Compound  Symmetry  System  experiment  Method  Remark  Result
Ge₂Sb₄Se₃Te₅  Cm, #8  substitutional arsenic impurity at the tellurium site (AsTe) (site 5 of 5), 1 out of 15  -  TPSS  doubtful: it includes the strain energy of another functional's geometry  ΔE_sub 0.3 eV
Sb6S2Te7  C2/m  (110) surface, 8.2 Å film  -  hybrid DFT (HSE06)  -  calculated Eg 1.0 eV
Zn₂Rh₄Sr₃  -  (001) slab, film thickness ~8 Å, plane indexed on the ordered lattice  -  DFT (LDA)  -  work function 3.1 eV
VMoRu  P4/nmm  Cr substituting for V, 1 in 8  -  SevenNet-l3i5 (machine-learned potential)  doubtful: it relaxed to a cell whose proportions differ from the given one's by over 8%  ΔE_sub 0.5 eV
Ni₄PdS₈(0 0 1) surface  F-43m, #216  film thickness 9.4 Å  -  DFT-PBEsol  -  work function 5.4 eV
Bi₃AgO₄Br₂  Amm2, #38  -  -  DFT (LDA)  -  calculated largest energy gap near the Fermi level 1.161 eV; calculated energy of the lowest unoccupied state relative to the highest occupied state 1.161 eV
TaGaBaO₅  C2/c, #15  substitutional fluorine impurity at the oxygen site (FO) (site 1 of 3), 1 out of 20  -  hybrid DFT (HSE06)  -  calculated largest energy gap near the Fermi level 4.965 eV; calculated energy of the lowest unoccupied state relative to the highest occupied state 0.000 eV
TaMo₂TiS₈  P-6m2, #187  neutral sulfur-on-molybdenum antisite defect (SMo), supercell size: 36 atoms, reference: pure elements  -  BEEF-vdW  doubtful: it includes the strain energy of another functional's geometry  defect formation enthalpy ΔHf 5.4 eV
InAlCuAgTe₄  I-4, #82  -  -  HSEsol  -  calculated Eg 1.0 eV
CaCuAl  I4/mmm  (100) surface, 4.3 Å film  -  DFT (r2SCAN)  -  electronic density of states near the Fermi level (within about 0.2 eV) 0.656 states/eV per atom
CuAgW(1 1 0) surface  I4mm, #107  film thickness 13.5 Å  -  DFT (r2SCAN)  -  E_surf 2.0 J m⁻²
Mg2CuAl  -  (0001) film, about 13 Å thick (on the ordered crystal's own axes), with Cd for the outermost Mg  -  HISS  -  calculated Eg 0.0 eV
TiCrAgS₄  P2/m, #10  substitutional cadmium impurity at the chromium site (CdCr), 1 out of 4  -  DFT-PBEsol  doubtful: the moment doesn't fit the electron count, so bands are partly filled on this k-mesh  cell spin magnetic moment 8.457 μB; largest local magnetic moment (spin contribution) 2.567 μB
NiIr₃Fe₄  C2/m, #12  -  -  DFT-PBEsol  not the ground state  cell length a 5.200 angstrom; lattice constant b 5.197 angstrom; lattice parameter c 7.631 angstrom
InSeF  C2/m, #12  two-dimensional (2D) nanosheet, 2-layer  -  HSE06+D3  -  IP 6.7 eV
Bi₄ScSbTe₉  Cm, #8  -  -  r2SCAN+D3(BJ)  -  cell length a 21.04 angstrom; lattice constant b 4.317 angstrom; lattice parameter c 14.49 angstrom; crystallographic density Dx 7.025 g/cm³; mean nearest-neighbour distance 3.002 angstrom; conventional unit-cell parameter β 129.4 deg
Mg3La4Ge  P4/mmm  -  -  PET-OMAD-S (machine-learned potential)  -  average volume per atom 29 A^3/atom
Ga₂InP₃  C2/m, #12  -  -  DFT-PBEsol  doubtful  CBM effective mass 0.24 mₑ
Sr2InSbO6  C2/m  -  Sr2InSbO6 (P21/c): optical gap = 4.0 eV (roughly, leaving aside a weak absorption at lower energies, at room temperature, by diffuse reflectance, on a powder)  DSH  -  calculated largest energy gap near the Fermi level 4.892 eV; calculated energy of the lowest unoccupied state relative to the highest occupied state 4.892 eV
BeP₂(1 0 0) surface  P2₁/c, #14  film thickness 7.9 Å  -  TASK  -  E_vac − E_CBM 3.5 eV
CrTi₃Zr₂N₆  Amm2, #38  neutral nitrogen-site vacancy (VN) (site 5 of 6), 24-atom supercell  -  DFT-PBEsol  -  mean outward displacement of first-shell atoms from the defect site 0.104 angstrom; displacement d_max of the most displaced host atom 0.118 angstrom
Al₃InP₃As  Pmm2, #25  neutral aluminum-site vacancy (VAl) (site 3 of 3), 32-atom supercell  -  DFT (LDA)  -  largest local magnetic moment (spin contribution) 0.123 μB
V₆TeSe  Pm-3, #200  -  -  DFT (r2SCAN)  -  average volume per atom 14 A^3/atom
WNb₃(0001) surface  R-3m, #166  film thickness 5.6 Å  -  DFT (LDA)  doubtful  electronic density of states near the Fermi level (within about 0.2 eV) 0.994 states/eV per atom
TiGeO₄(1 0 0) surface  C2/m, #12  film thickness 4.7 Å  -  hybrid DFT (HSE06)  -  E_vac − E_CBM 3.7 eV
PtSSe  P-3m1, #164  two-dimensional (2D) nanosheet, 1L  -  HSE06+D3(BJ)  -  calculated Eg 2.3 eV
Hg₄Au₃AgSeS₃  P1, #1  -  -  SOGGA  doubtful: it includes the strain energy of another functional's geometry  formation energy per atom 0.0 eV/atom
Pt₃Se₄Te₂  -  substitutional bismuth impurity at the platinum site (BiPt) (next to 3 Se and 3 Te) in a sheet, 1 out of 9  -  DFT (LDA)  doubtful  work function 5.0 eV
SnGe₃O₈  P2/m, #10  neutral oxygen-site vacancy (VO) (site 4 of 4), supercell size: 48 atoms, reference: pure elements  -  r2SCAN+D3(BJ)  -  defect formation enthalpy ΔHf 5.3 eV
TiHfGe₂O₈  P2, #3  neutral interstitial hydrogen atom (Hᵢ), supercell size: 24 atoms, reference: pure elements  -  SCAN+rVV10  doubtful: it includes the strain energy of another functional's geometry  defect formation enthalpy ΔHf 1.1 eV
BiNiTe  Pmn2₁, #31  substitutional aluminum impurity at the nickel site (AlNi), 1 out of 8  -  DFT (r2SCAN)  -  electronic density of states near the Fermi level (within about 0.4 eV) 0.463 states/eV per atom
Ca2Ta2O7  C2/m  (110) surface, 10.9 Å film  -  AM05  -  E_vac − E_CBM 1.9 eV